AlFe (010) surface [Imma, No. 74], 8.0 Å thick film by r2SCAN => magnetic moment per atom 1.2 μB/atom
Co2Fe3MnSiSn [P-4m2, No. 115] by r2SCAN => magnetic moment per atom 1.2 μB/atom
MnRuVZn (110) surface [F-43m, No. 216], 4.2 Å thick film by PBEsol (remark: doubtful) => magnetic moment per atom 0.6 μB/atom
Co4InO8 [F-43m, No. 216] by r2SCAN => magnetic moment per atom 0.1 μB/atom
Ti5Zn4Al [P4/mmm], (101) surface, 8.3 Å film by PBEsol => magnetic moment per atom 0.3 μB/atom
CrFeNbTa [P4mm, No. 99] by HISS => magnetic moment per atom 0.3 μB/atom
FeSi2Zr2 (010) surface [C2/m, No. 12], 7.7 Å thick film by r2SCAN => magnetic moment per atom 0.4 μB/atom
Zr2TaFe [P4mm], (110) surface, 8.8 Å film by PBEsol => magnetic moment per atom 0.0 μB/atom
Se6VZr2 [R-3, No. 148], freestanding sheet, 1-layer slab by r2SCAN+D3(BJ) => magnetic moment per atom 0.1 μB/atom
Ni5Si [Pmmn] by PBEsol => magnetic moment per atom 0.0 μB/atom
Co2Ge3Mn3 [P6_3/mcm, No. 193] by PBEsol => magnetic moment per atom 1.1 μB/atom
Ga2MnO4 (010) surface [C2/m, No. 12], 7.5 Å thick film by HISS (remark: not the ground state) => magnetic moment per atom 0.7 μB/atom
BrCr2ITe2 [Pmm2, No. 25] by rVV10 => magnetic moment per atom 1.0 μB/atom
CuNi5 (101) surface [P4/mmm, No. 123], 4.8 Å thick film by PBEsol+SOC => magnetic moment per atom 0.5 μB/atom
Co2Fe3Ni2 [R3m, No. 160] by PBEsol => magnetic moment per atom 1.7 μB/atom
FeCu2Al4 [R-3m], (0001) surface, 6.6 Å film by r2SCAN => magnetic moment per atom 0.1 μB/atom
SSeU [Pnma, No. 62] by PBEsol => magnetic moment per atom 0.7 μB/atom [experiment: net moment = 0.363 μB/atom (at 2 K, by SQUID magnetometry, on a single crystal)]
Co3AlCu3 [Cm] by LDA => magnetic moment per atom 0.7 μB/atom
Au3Pt, (11-20) thin film, ~7 Å slab cut parallel to {110} of the cubic parent structure, with Ni occupying the outermost Au sites by PBEsol => magnetic moment per atom 0.2 μB/atom
AlCr (110) surface [Imma, No. 74], 6.1 Å thick film by r2SCAN (remark: doubtful) => magnetic moment per atom 0.5 μB/atom
CoSi (100) surface [Pnma, No. 62], 5.3 Å thick film by LDA => magnetic moment per atom 0.4 μB/atom
CuNiPd [I4mm, No. 107] by vdW-DF-cx => magnetic moment per atom 0.2 μB/atom
Ce2Ga3Pd4Pt [P-4m2, No. 115] by r2SCAN (remark: doubtful: the cells may be in different spin or electronic states, so their differences needn't come from the stated change) => magnetic moment per atom 0.2 μB/atom
ClNiO3Sr2, (100) thin film, ca. 8 Å thick, outermost nickel exchanged for manganese by PBEsol => magnetic moment per atom 0.4 μB/atom
FeGa3Mg2 (10-10) surface [P6_3/mmc, No. 194], 13.5 Å thick film by LDA => magnetic moment per atom 0.2 μB/atom
CoNiTa (100) surface [I4mm, No. 107], 4.7 Å thick film by PBEsol => magnetic moment per atom 0.2 μB/atom
NiAgF2 [R-3m] by r2SCAN => magnetic moment per atom 0.5 μB/atom
TaFeCoGa [F-43m] by WC => magnetic moment per atom 0.3 μB/atom
CoFeNiRu [Fmmm, No. 69] by AM05 => magnetic moment per atom 0.8 μB/atom
Co5Si [P4/mmm], (101) surface, 7.4 Å film by PBEsol => magnetic moment per atom 1.1 μB/atom
PtSe3TeV [Pm, No. 6], freestanding sheet, 1-layer slab by optB86b-vdW => magnetic moment per atom 0.2 μB/atom
CrN3Zr2 (001) surface [Immm, No. 71], 9.3 Å thick film by PBEsol => magnetic moment per atom 0.5 μB/atom